Calculated properties

2H-silicon carbide [P6<sub>3</sub>mc], (11-20) slab, d<sub>slab</sub> = 9.2 Å, hydrogen termination by HSE06@PBE → ionization potential 5.70 eV
Hf2ZrS6 [C2/m], sheet, 2 layers by LDA → ionization potential 6.52 eV
Mg<sub>2</sub>SnBr<sub>6</sub> [C2/m], two-dimensional structure, layer number N = 1 by PBE+D3 → ionization potential 6.30 eV
Cd<sub>3</sub>ZnSe<sub>4</sub> [Cm], (010) slab, 8.4-Å-thick slab by rSCAN → ionization potential 6.16 eV
Bi<sub>2</sub>SeTe<sub>2</sub> [R3m], two-dimensional structure, number of layers: 3 by LDA (remark: doubtful) → ionization potential 5.91 eV
NaCl-type cesium fluoride, (110) slab, 17.1-Å-thick slab by PBE+D3 → ionization potential 4.51 eV
ZrPt<sub>3</sub>SeS<sub>7</sub>, two-dimensional structure by PBE (remark: doubtful) → ionization potential 6.24 eV
rutile titanium dioxide [P4<sub>2</sub>/mnm], (101) slab, 10.0-Å-thick slab by HSE06 → ionization potential 7.75 eV; vs experiment: TiO2 (P42/mnm): ionisation energy 8.2 eV ((110) face)
GaAl<sub>2</sub>P<sub>3</sub> [Imm2], (010) slab, 11.6-Å-thick slab by PBEsol → ionization potential 5.55 eV
mercury telluride (HgTe), slab cut parallel to the (110) plane, around 7 angstroms thick, outermost tellurium swapped out for sulfur by PBEsol → ionization potential 5.64 eV
Mo<sub>2</sub>SeS<sub>3</sub> [Cm], two-dimensional structure, number of layers: 2 by r2SCAN+rVV10 (remark: doubtful) → ionization potential 5.11 eV
In6P3SbAs2 [P31m], (10-10) surface, 19.2 Å film by PBE+D3(BJ) → ionization potential 4.66 eV
Ge<sub>2</sub>Sb<sub>4</sub>S<sub>3</sub>Te<sub>5</sub> [Pm], two-dimensional structure, layer number N = 1 by rev-vdW-DF2 (remark: doubtful) → ionization potential 5.47 eV
Ge2Si3 [C2/m], (001) surface, 16.0 Å film, hydrogen-capped by PBEsol → ionization potential 4.68 eV
MgZn<sub>3</sub>O<sub>4</sub> [Cm], (010) slab, 6.6-Å-thick slab by PBE → ionization potential 5.92 eV
AlB<sub>2</sub>N<sub>3</sub> [Cm], (010) slab, 7.9-Å-thick slab by PBE → ionization potential 5.07 eV
cinnabar-type cadmium telluride, (10-10) slab, 9.3-Å-thick slab by PBEsol → ionization potential 5.01 eV; vs experiment: CdTe (F-43m): ionisation energy 5.7 eV
ScAsSe<sub>2</sub>Te [R3m], two-dimensional structure, layer number N = 1 by PBE+D3(BJ) (remark: doubtful) → ionization potential 6.26 eV
Sn2GeSTe2 [P3m1], (11-20) surface, 4.2 Å film by r2SCAN → ionization potential 4.93 eV
ZnSnBr6, sheet by PBE+D3(BJ) → ionization potential 7.10 eV
tetragonal hafnium oxide, (100) slab, 8.9-Å-thick slab by r2SCAN → ionization potential 5.34 eV
SnOS [P2<sub>1</sub>3], (001) slab, 5.7-Å-thick slab by LDA → ionization potential 6.00 eV
In<sub>4</sub>O<sub>3</sub>Te<sub>3</sub> [Cm], (010) slab, 8.3-Å-thick slab by LDA → ionization potential 5.52 eV
K<sub>4</sub>ZnP<sub>2</sub> [R-3m], (11-20) slab, 11.3-Å-thick slab by LDA → ionization potential 2.92 eV
wurtzite zinc oxide, (10-10) slab, 11.2-Å-thick slab by PBEsol → ionization potential 5.85 eV; vs experiment: ionisation energy 7.82 eV ((10-10) face)
wurtzite gallium antimonide [P6<sub>3</sub>mc], (11-20) slab, 6.6-Å-thick slab by revPBE → ionization potential 4.85 eV; vs experiment: GaSb (F-43m): ionisation energy 4.8 eV (photoemission threshold)
In<sub>3</sub>P<sub>2</sub>Sb [I-4m2], (100) slab, 6.5-Å-thick slab by PBEsol → ionization potential 4.70 eV
Al<sub>2</sub>TeSe [R3m], two-dimensional structure, layer number N = 1 by r2SCAN+D3(BJ) (remark: doubtful) → ionization potential 5.59 eV
fluorite-type strontium chloride [Fm-3m], (110) slab, 12.2-Å-thick slab by PBE → ionization potential 5.96 eV
W<sub>3</sub>S<sub>5</sub>Se [Cm], two-dimensional structure, layer number N = 1 by PBE (remark: doubtful) → ionization potential 5.47 eV
Hf3TiSe8, sheet by PBE → ionization potential 5.43 eV
SnSiO<sub>4</sub> [Cmmm], (010) slab, 9.7-Å-thick slab by PBEsol → ionization potential 7.01 eV